HSE06+D3 run on orthorhombic Sb2Se3, +2% uniaxial strain parallel to [001] finished: volume = 28 Å³ per atom [experiment: unstrained Sb2Se3 (Pnma): volume = 27.09 Å³/atom (diffraction)]
HSE run on Y2AlSi2 (Immm) finished: volume = 20 Å³ per atom [experiment: volume = 20.17 Å³/atom (diffraction)]
GGA-PBEsol run on cubic Sn3MnO (Pm-3m) (remark: without LO-TO splitting) finished: top optical phonon = 138 cm⁻¹
PET-MAD-S 1.6 (machine-learned potential) run on cubic AgTeF6 (Fm-3m), (111) biaxial strain, ε = +2.4% finished: volume = 20 Å³ per atom
LDA+U+SOC run on orthorhombic Nd2Ni2Ga (Immm) finished: density of states within about 0.2 eV of the Fermi level = 0.755 states/eV per atom, largest spin moment on one atom = 2.853 μB, largest orbital moment on one atom, in size = 4.088 μB
r²SCAN run on TiZnAl (P-6m2), on the lattice of TiZnGa (remark: without LO-TO splitting) finished: top optical phonon = 380 cm⁻¹
HSE run on monoclinic MgV2Se4 (C2/m) (remark: doubtful: a missing or small moment may come from starting with too little spin, or none) finished: energy of formation = -1.0 eV per atom
HSE run on tetragonal MgSn3 (I4/mmm) (remark: doubtful) finished: density of states within about 0.2 eV of the Fermi level = 0.458 states/eV per atom, mean Fermi velocity = 10.86 10⁵ m/s
HISS run on PbCl2-type CaCl2 finished: computed band gap = 7.4 eV [experiment: CaCl2 (Pnnm): band gap = 10.5 eV (single crystal, XPS and quantum yield)]
PET-OMat-S (machine-learned potential) run on tetragonal CsRbSe (P42/mmc) finished: shear modulus (Hill average) = 5.09 GPa, Young's modulus (Hill average) = 13.46 GPa, elastic constant C11 = 19.32 GPa, elastic constant C12 = 10.90 GPa, elastic constant C13 = 7.60 GPa, elastic constant C33 = 22.78 GPa
DFT-LDA run on rhombohedral MgYScHfO6 (R3), (0001) biaxial strain, ε = -2.4% finished: energy relative to the unstrained cell = 15.49 meV/atom, mean in-plane stress, positive in tension = -8.945 GPa
TM run on triclinic Rb2LuGaBrCl5 (P1) (remark: doubtful: it includes the strain energy of another functional's geometry) finished: energy of mixing from Rb2LuGaBr6 and Rb2LuGaCl6 in the R-3 structure = -2.464 meV/atom